Computed values

DFT-PBEsol predicts that NbZrO₄ (space group P4̄m2) has a density of states within about 0.2 eV of the Fermi energy of 0.637 states/eV per atom, a Hill shear modulus of 75.25 GPa, a VRH Young's modulus of 201.1 GPa, a C11 of 413.3 GPa, a C12 of 221.6 GPa and a C13 of 79.57 GPa.
DFT-PBE gives IrPtGeSi (space group P2₁/m) (-4.5% [010] uniaxial strain) a theoretical E_gap of 0.0 eV.
PET-MAD-S 1.6 (machine-learned potential) predicts that LuYOsCu (space group F4̄3m) has a bulk modulus B0 of 105 GPa.
DFT-PBE predicts that BaGaGeH (space group P3m1) (remark: without LO-TO splitting) has a maximum zone-center phonon frequency (no LO-TO splitting) of 1094 cm^-1.
SevenNet-l3i5 (machine-learned potential) gives ScGaBiAlO6 (space group R3) (remark: without LO-TO splitting) a maximum zone-center phonon frequency (no LO-TO splitting) of 662 cm^-1.
PBEsol+D3(BJ) predicts that GaAlPAs (space group R3m) has a theoretical Eg^dir of 1.212 eV.
In experiments on GaSb (F-43m), the density is 5.614 g/cm³ (zincblende) and a = 6.13 Å (zincblende). DFT-PBE predicts that zinc-blende GaSb (space group F-43m) has a calculated density of 5.322 g cm⁻³, a mean nearest-neighbour distance of 2.687 Å, a unit-cell parameter a of 6.206 Å and a mean distance between the antimony site and the 4 closest atoms of 2.687 Å.
SCAN predicts that RhCo₁₁ (space group Pmm2) has a density of states within about 0.4 eV of the Fermi energy of 0.827 states/eV per atom, a spin polarization ratio near the Fermi energy of -63.25 % and a largest atomic spin magnetic moment of 1.850 Bohr magnetons.
DFT (LDA) gives GeSi3O8 (space group C2) (at 8 GPa) a theoretical E_gap of 4.7 eV.
DFT-r2SCAN predicts that IrNiCu (space group P3m1) (remark: doubtful: it includes the strain energy of another functional's geometry) has a formation energy per atom of 0.1 eV atom⁻¹.
DFT-PBE predicts that VOs₆B₃ (space group Cm) has a unit-cell parameter a of 12.91 Å, a unit cell dimension b of 7.505 Å, a unit-cell edge length c of 4.842 Å and a β (conventional cell) of 90.10 degrees.
Experiment gives SiS2 (I-42d) a volume of 21.34 Å³/atom (diffraction). optB88-vdW predicts that CdI2-type SiS₂ has a cell volume per atom of 18 Å³ per atom.
MACE-MPA-0 (machine-learned potential) gives Na₂NiO₂ (space group I4/mmm) (remark: not the ground state; without LO-TO splitting) a maximum zone-center phonon frequency (no LO-TO splitting) of 737 cm^-1.
DFT-PBEsol predicts that LuBiAl2O6 (space group P4/mmm) (remark: doubtful) has an orientationally averaged effective hole mass (harmonic average) of 1.051 m_0.
In experiments on KF (Fm-3m), the volume is 19.11 Å³/atom (diffraction). PET-OMat-S (machine-learned potential) gives KF (space group Fm-3m) a cell volume per atom of 20 Å³ per atom.
WC predicts that bcc Sc has a density of states within about 0.2 eV of the Fermi energy of 2.518 states/eV per atom and a mean Fermi velocity ⟨vF⟩ of 2.322 10⁵ m/s.